Simulation summary

Within PBEsol, zirconium(IV) oxide (ZrO₂) in Pca2₁ (remark: doubtful) is found to have an avg. NN distance rNN of 2.060 angstrom, an a of 5.247 angstrom, a lattice constant b of 5.039 angstrom, a lattice constant c of 5.060 angstrom and a mean distance d_avg of the 7 nearest atoms from the Zr site of 2.150 angstrom. In the lab, ZrO2 (Pca21) shows a = 5.26, b = 5.068, c = 5.077 Å (diffraction, on the paper's own axes).
Within r2SCAN, hafnium germanate (HfGeO₄) in R3̄m (on the lattice of HfTiO4) is found to have an avg. NN distance rNN of 2.083 angstrom and a mean distance d_avg of the 8 nearest atoms from the Ge site of 2.095 angstrom.
Within LDA, a sheet of MoSSe (+1.6% uniaxial strain in its plane, at right angles to a shortest lattice vector, other dimensions held) is found to have an avg. NN distance rNN of 2.426 angstrom, a geometric thickness (center to center of the outermost atoms) of 3.198 angstrom, a shortest center-to-vertex distance in the Se coordination polyhedron of 2.502 angstrom and a longest Se bond length in the first coordination shell of 2.512 angstrom.
Within rev-vdW-DF2, CuFeOSe in P4/nmm (on the lattice of CuFeOS) is found to have an avg. NN distance rNN of 2.217 angstrom and a mean distance d_avg of the 4 nearest atoms from the Se site of 2.417 angstrom.
AgAlMo₂O₈ in P2 (-4.5% biaxial strain in the (001) plane, other dimensions held) was studied in PBE, where its avg. NN distance rNN equals 1.850 angstrom, its shortest center-to-vertex distance in the Ag coordination polyhedron equals 2.116 angstrom and its longest Ag bond length in the first coordination shell equals 2.228 angstrom.
TaN in P-6m2 (on the lattice of WN) was studied in PBE, where its avg. NN distance rNN equals 2.201 angstrom and its mean distance d_avg of the 6 nearest atoms from the Ta site equals 2.201 angstrom.
ordered Ge₀.₁Si₀.₉ in Imm2 (+6.75% shear strain between [100] and [001]) was studied in PBEsol, where its avg. NN distance rNN equals 2.332 angstrom, its shortest center-to-vertex distance in the Ge coordination polyhedron equals 2.357 angstrom and its longest Ge bond length in the first coordination shell equals 2.423 angstrom.
Li₂RhPtGa₄ in R3̄m (+2% biaxial strain in the (0001) plane, other dimensions held) was studied in PBE, where its avg. NN distance rNN equals 2.642 angstrom, its shortest center-to-vertex distance in the Rh coordination polyhedron equals 2.621 angstrom and its longest Rh bond length in the first coordination shell equals 2.692 angstrom.
Within r2SCAN, NbBGe₂ in P3m1 (on the lattice of VBGe2) is found to have an avg. NN distance rNN of 2.449 angstrom and a mean distance d_avg of the 7 nearest atoms from the Nb site of 2.505 angstrom.
Within PBE, CoNbSi₂ in Pmmm (on the lattice of CoVSi2) is found to have an avg. NN distance rNN of 2.506 angstrom and a mean distance d_avg of the 12 nearest atoms from the Nb site of 2.567 angstrom.
Ir₂ZnC₂ in I4/mmm (on the lattice of Ir2ZnB2) was studied in PBE, where its avg. NN distance rNN equals 2.172 angstrom and its mean distance d_avg of the 8 nearest atoms from the C site equals 2.065 angstrom.
ordered In₀.₂Ga₀.₈N in R3m (+3% biaxial strain in the (0001) plane, other dimensions held) was studied in LDA, where its avg. NN distance rNN equals 1.963 angstrom, its shortest center-to-vertex distance in the In coordination polyhedron equals 2.093 angstrom and its longest In bond length in the first coordination shell equals 2.176 angstrom.